DFT results

## rhombohedral MoRu3Si4 [R3]
SevenNet-l3i5 (machine-learned potential) results
Hill shear modulus: 60.46 GPa
Young's modulus (Voigt–Reuss–Hill average): 160.1 GPa
stiffness matrix element C11: 260.9 GPa
stiffness matrix element C12: 131.6 GPa
stiffness matrix element C13: 84.75 GPa
stiffness matrix element C33: 245.7 GPa

## tetragonal BaLaCuO4 [I4mm]
hybrid DFT (HSE06) results
remark: doubtful: it relaxed to a cell whose proportions differ from the given one's by over 8%; without LO-TO splitting
highest-frequency Γ mode without LO–TO splitting: 591 cm^-1

## tetragonal Sr3ZnO4 [I-42m]
DFT (PBEsol) results
static dielectric constant κ: 12

## Ta2CrMn2Co [C2/m]
DFT (PBEsol) results
polycrystalline longitudinal elastic wave velocity vl: 5.747 km/s
polycrystalline shear wave velocity: 2.937 km/s
θD from the mean sound velocity: 419.6 K

## tetragonal AgFeS2 [I-4]
hybrid DFT (HSE06) results
calculated smallest valence-to-conduction band gap at the same k-point: 2.131 eV
maximum local spin moment: 3.794 Bohr magnetons

## Li2PdF3Cl [Amm2]
DFT (r2SCAN) results
remark: doubtful
CBM effective mass: 0.89 m_0

## HfNiCuAl [Imm2]
r2SCAN+rVV10 results
volume: 14 Å³ per atom

## double perovskite La2FeCoO6 [R-3]
DFT (r2SCAN) results
calculated Eg: 1.2 eV

## monoclinic wolframite-type CuWO4, +3% biaxial strain in (010), no Poisson relaxation
DFT (PBEsol) results
remark: not the ground state
maximum local spin moment: 0.611 Bohr magnetons
measured: unstrained CuWO4 (P-1): ordered moment 0.67 μB (for Cu)

## ZrSn3S5Se3 [R3m]
DFT (PBEsol) results
remark: without LO-TO splitting
highest-frequency Γ mode without LO–TO splitting: 321 cm^-1

## HfSe2Br2 [C2/m]
rVV10 results
calculated Eg: 0.9 eV

## tetragonal LaSO [I4/mmm]
PET-OMAD-S+D3(BJ) (machine-learned potential) results
average κL at 300 K: 3.913 W/(m K)
lattice thermal conductivity κ⊥ (normal to c) at 300 K: 5.053 W/(m K)
lattice thermal conductivity parallel to c (300 K): 1.633 W/(m K)
lattice thermal conductivity (κxx + κyy + κzz)/3 at 300 K with one isotope per element: 3.928 W/(m K)

## tetragonal Pd4Se [P-42_1c], uniaxially strained by +1.2% along [001]
DFT (r2SCAN) results
mean ε_trans: -0.482 %

## rhombohedral KRbCdSnCl6 [R3]
DFT (r2SCAN) results
min. optical phonon freq. at Γ (imag. as negative): 18.73 cm^-1
average ε∞: 3.400
isotropically averaged refractive index n(λ → ∞): 1.844
birefringence (ne − no): -0.041

## triclinic Li2Ca2BrCl5 [P1]
DFT (PBEsol) results
CBM effective mass: 0.41 m_0

## cubic Ca2ScNbO6 [Fm-3m]
DFT (PBEsol) results
frequency of the highest optical mode at Γ in the computed cell: 890.8 cm^-1